Simulation summary

| crystal | symmetry | case | functional | calculated band gap E_g [eV] | experimental value |
|---|---|---|---|---|---|
| Ca2TiVO6 | P4/mmm | - | hybrid DFT (HSE06) | 0.00 | - |
| In2GaAs3 | Imm2 | on the lattice of In2GaSb3 | mBJ | 0.00 | - |
| orthorhombic HgTiO3 (mercury titanate) | Imma | - | DFT (PBEsol) | 1.36 | - |
| defect chalcopyrite CdIn2Se4 | I-4 | - | DFT (PBEsol) | 0.85 | band gap = 1.3 eV (β, indirect, absorption edge) |
| Zr3S4Se2 | - | sheet | hybrid DFT (HSE06) | 1.44 | - |
| monoclinic As4 Os1 Ru1 | P2/m | uniaxially strained by +1.5% along [001], zero transverse strain | GW (G₀W₀@PBE) | 0.83 | - |
| rhombohedral S2 Sn1 Zn1 | R3m | - | DFT (LDA) | 0.80 | - |
| wurtzite CdSe | P63mc | - | HSE06@PBE | 1.43 | band gap = 1.74 eV (300 K) |
| Cd2BeS2Se | P3m1 | - | MS2 | 1.24 | - |
| tetragonal Hf1 O4 Zr1 | P-4m2 | 12 GPa | HSE06@PBE | 6.25 | - |
| orthorhombic Hf1 Nb1 O8 Ti1 V1 | Pmmm | - | DFT (PBEsol) | 0.00 | - |
| orthorhombic In1 N2 Sc1 | Pmmn | - | DFT (PBE) | 1.67 | - |
| rhombohedral F12 Hf1 W1 Zr2 | R-3m | ε_[1-100] = +1.5%, uniaxial | optB88-vdW | 0.00 | - |
| Pb6SeTe5 | C2/m | - | HSE06@PBE | 1.08 | - |
| tetragonal Co3 Cu1 Ni3 Pt1 | P-4m2 | - | DFT (PBEsol) | 0.00 | - |
| rhombohedral C (carbon) | R-3m | under biaxial strain of +1.2% in the (0001) plane | DFT (LDA) | 0.00 | unstrained C (diamond, Fd-3m): band gap = 5.5 eV |